Computed values

With r²SCAN, we obtain for face-centered cubic Ir (applied [001]–[110] shear of +6.75%) an electronic density of states near the Fermi level (within about 0.2 eV) of 0.902 states/eV per atom, a mean magnitude of the group velocity on the Fermi surface of 7.908 10⁵ m/s, a polarization-averaged intraband plasma energy of 10.80 eV, a ρ_0λ averaged over transport directions of 3.698 10⁻¹⁶ Ω m², a ΔE vs. the undeformed cell of 56.91 meV/atom and a stress in shear of 18.93 GPa. Experiment gives Ir (Fm-3m) a product of resistivity and mean free path of 3.8 10⁻¹⁶ Ω m² (film, 295 K, by Fuchs' model, Fuchs-Sondheimer fit of resistivity against thickness).